First-principles data

LuAgCuAl in F-43m
functional: SCAN
atomic volume: 16.9 Å³ per atom

CaZrN₂ in I4₁/amd
functional: HSE12s
atomic volume: 13.0 Å³ per atom

RhPt₈ in I4/mmm, uniaxial [001] strain of +1.5%
functional: DFT-PBEsol
atomic volume: 14.9 Å³ per atom

FeB₄ in Pnnm, uniaxial [010] strain of +1%
functional: MACE-MPA-0 (machine-learned potential)
atomic volume: 7.1 Å³ per atom
experiment: unstrained FeB4 (Pnnm): volume = 7.28 Å³/atom (diffraction)